{"compound": "Ge₂SSe", "space_group": "Pmn2₁", "system": "at 3 GPa", "method": "PBE0@PBE", "calculated minimum direct band gap [eV]": 2.215, "expt.": "Ge2SSe (alloy, Pnma) at ambient pressure: smallest direct gap = 1.38 eV (polarised absorption and photoreflectance)"}